First-principles data

## Zn2SnSiP4 (space group I-4), Sn-on-Zn antisite defect (SnZn), 2a position (0, 0, 0), optimal growth conditions for forming this defect
r2SCAN with HSE06 band edges results
defect formation energy of the +2 charge state for EF at the valence band edge: -0.90 eV
defect formation energy of the +1 charge state for EF at the valence band edge: 0.55 eV
defect formation energy of the 0 charge state for EF at the valence band edge: 2.14 eV
defect formation energy of the -1 charge state for EF at the valence band edge: 4.26 eV
defect formation energy of the -2 charge state for EF at the valence band edge: 6.22 eV
defect formation energy of the -3 charge state for EF at the valence band edge: 8.73 eV

## (110)-oriented GaAlTe3 surface (space group Cc), Te termination above AlTe and, on the other side, Ga termination above Te
r2SCAN+rVV10 results
average surface energy of the two slab faces: 0.55 J m⁻²
average isotropic surface stress (positive = tensile): 0.0 N/m

## (110)-oriented LaAuO3 surface (space group Pbcm), 2 O termination above La, from the bulk band edges
DFT-r2SCAN results
electron affinity (EA): 2.60 eV

## beta-silicon nitride, P-P pair (PSi–PSi)
DFT-HSE06 results
binding energy Eb for (P_Si–P_Si)^•• from P_Si^• + P_Si^• (positive if bound): -0.70 eV
binding energy Eb for (P_Si–P_Si)^× from P_Si′ + P_Si^• (positive if bound): 1.56 eV
binding energy Eb for (P_Si–P_Si)′′ from P_Si′ + P_Si′ (positive if bound): 0.43 eV

## yttrium fluoroselenide (YSeF) (space group P21/m), O-on-F substitution (OF), 2e Wyckoff site, (x, y, z) = (0.55, 0.25, 0.04)
DFT-HSE06 results
ε(0/−1) − Ev: 0.04 eV
Ec − ε(0/−1): 3.01 eV

## ordered GaAs0.875P0.125 (space group F-43m), C-on-P substitution (CP)
r2SCAN with HSE06 band edges results
ε(0/−1) − Ev: 0.03 eV
Ec − ε(0/−1): 1.46 eV

## (011)-oriented Y4Rh3Zn surface (space group Pmmm), YZn termination above YRh
DFT-r2SCAN results
work function: 3.25 eV

## ThSe2Br2 (space group C2/m)
r2SCAN+rVV10 results
energy above the convex hull: 14 meV atom⁻¹
cohesive energy Ec: 4.55 eV atom⁻¹
ρ_calc: 5.66 g/cm3
formation energy per atom including spin-orbit coupling: -1.602 eV atom⁻¹

## tetragonal barium peroxide, F-on-O substitution (FO)
r2SCAN with HSE06 band edges results
remark: further charges may be stable
E_ZPL (electron capture, initial charge 0): 2.39 eV
reorganization energy for electron capture by the q = 0 defect: 1.25 eV
average vibrational quantum for electron capture by a centre of charge 0: 85 meV
Huang–Rhys factor (lower bound) for electron capture in the 0 charge state: 14.8
classical barrier height Eb for radiationless electron capture at defect charge 0: 0.26 eV
peak photon energy emitted if electron capture by the 0 charge state is radiative: 1.14 eV

## KNOF2 (space group Pnma), neutral vacancy on the N sublattice (VN), N-rich growth conditions
DFT-r2SCAN results
E_f: 3.07 eV

## (103)-oriented LaNiPtGa2 surface (space group P4/nmm), NiGa termination above Pt
DFT-r2SCAN results
work function: 3.86 eV

## olivine-type Mg2GeSe4, vacancy on the Mg sublattice (VMg), Wyckoff position 4c at (0.23, 0.25, 0.5)
r2SCAN with HSE06 band edges results
remark: further charges may be stable
number of unpaired spins in charge state +2: 0.00
number of unpaired spins in charge state +1: 1
number of unpaired spins in charge state 0: 0.00
number of unpaired spins in charge state -1: 1
number of unpaired spins in charge state -2: 0.00

## ordered Mg0.25Cd0.75O (space group P-43m), Tm-on-Cd substitution (TmCd)
r2SCAN with HSE06 band edges results
remark: 4f levels left out
ε(+1/0) − Ev: 1.80 eV
Ec − ε(+1/0): 0.03 eV

## (100)-oriented CmPt2 surface (space group Fd-3m), half a plane of Cm termination above 2 Pt
DFT-r2SCAN results
sphere-integrated magnetic moment of the outermost Cm atoms: 6.74 Bohr magnetons

## silver dicyanamide (AgC2N3) (space group P3121), (10-10) slab, N termination above C, half a plane of C2N2, N, Ag and N, from the bulk band edges
DFT-HSE06 results
electron affinity (EA): 2.98 eV

## bixbyite indium oxide, C-Mg pair (CO–MgIn)
DFT-HSE06 results
remark: C_O–Mg_In(+3) has rearranged away from the named sites
binding energy Eb for EF at the CBM (positive if bound): 1.53 eV
binding energy Eb for neutral pair from neutral constituents (positive if bound): 3.38 eV

## SrRh2 (space group Fd-3m), (100) surface, ending in half a plane of Sr over 2 Rh
DFT-r2SCAN results
surface relaxation Δz of the outer Sr atoms (relative to the slab center, outward positive): 0.01 Å

## NiMnS4 (space group C2/m)
r2SCAN+rVV10 results
exfoliation energy normalised by in-plane area: 19.9 meV Å⁻²
per-atom exfoliation energy: 64 meV atom⁻¹
ionisation energy of the monolayer: 5.93 eV
electron affinity of an isolated layer: 5.69 eV

## (001)-oriented Zr2Au surface (space group I4/mmm), half a plane of Au termination above Zr
DFT-r2SCAN results
scalar surface stress ½ Tr f (positive if tensile): 2.1 N/m

## (100)-oriented La6SnBi surface (space group P4/mmm), 4 La termination above La2SnBi and, on the other side, La2SnBi termination above 4 La
DFT-r2SCAN results
average surface energy of the two slab faces: 0.77 J m⁻²
average isotropic surface stress (positive = tensile): 1.5 N/m

## (10-10)-oriented PrPdSn surface (space group P-62m), half a plane of PrPdSn termination above Sn
DFT-r2SCAN results
scalar surface stress ½ Tr f (positive if tensile): 1.1 N/m

## (110)-oriented Sr3Ti2VO9 surface (space group C2/m), half a plane of O termination above SrTiO, from the bulk band edges
r2SCAN+U results
electron affinity (EA): 4.69 eV

## (010)-oriented Cs2Al2As2O7 surface (space group Imm2), half a plane of Cs2O termination above AlO, from the bulk band edges
DFT-r2SCAN results
electron affinity (EA): 0.44 eV

## (100)-oriented HfNiZn5 surface (space group P4/mmm), HfNiZn2 termination above 3 Zn and, on the other side, 3 Zn termination above HfNiZn2
DFT-r2SCAN results
average surface energy of the two slab faces: 1.58 J m⁻²
average isotropic surface stress (positive = tensile): 0.4 N/m

## BaLa2MnS5 (space group I4/mcm)
DFT-r2SCAN results
volume per atom: 24.7 A^3/atom
lab value: volume = 24.61 Å³/atom (diffraction)

## magnesium oxide (MgO) (space group Fm-3m), F-on-O substitution (FO)
DFT-HSE06 results
net spin magnetic moment ms at defect charge +1: 0 Bohr magnetons

## Y4C5 (space group Pbam), dilute limit of P doping
DFT-r2SCAN results
remark: it replaces C
heat of solution ΔH_sol at the solubility limit: 0.89 eV
solute-induced volume change: 8.7 Å³ per solute atom

## chalcopyrite zinc germanium phosphide (space group I-42d), hole trapped by its own lattice distortion
DFT-r2SCAN results
remark: no self-trapped carrier was found
energy gain upon self-trapping: 0.00 eV

## monoclinic hafnium oxide, Sn-vacancy pair (SnHf–VHf)
DFT-HSE06 results
remark: the host may rearrange around Sn_Hf–v_Hf(0); Sn_Hf–v_Hf can rearrange into a lower defect; the host may rearrange around v_Hf(0)
binding energy Eb for neutral pair from neutral constituents (positive if bound): -0.65 eV

## (10-14)-oriented SrMn(CO3)2 surface (space group R-3), O termination above O and SrMnC2O2, from the bulk band edges
DFT-HSE06 results
ionization potential: 6.19 eV

## (101)-oriented V3Cr2Ga surface (space group P4/mmm), 0.5 Cr (out of VCr) termination above VCr0.5 (out of VCr) and VGa
DFT-r2SCAN results
magnetic moment within the atomic spheres of the uppermost Cr atoms: 3.08 Bohr magnetons
magnetic moment within the atomic spheres of the uppermost V atoms: 2.09 Bohr magnetons

## Rb2Se2 (space group P-62m), N-on-Se substitution (NSe), 2e Wyckoff site, (x, y, z) = (0, 0, 0.3)
r2SCAN+rVV10 with HSE06 band edges results
number of unpaired spins in charge state +1: 2
number of unpaired spins in charge state 0: 1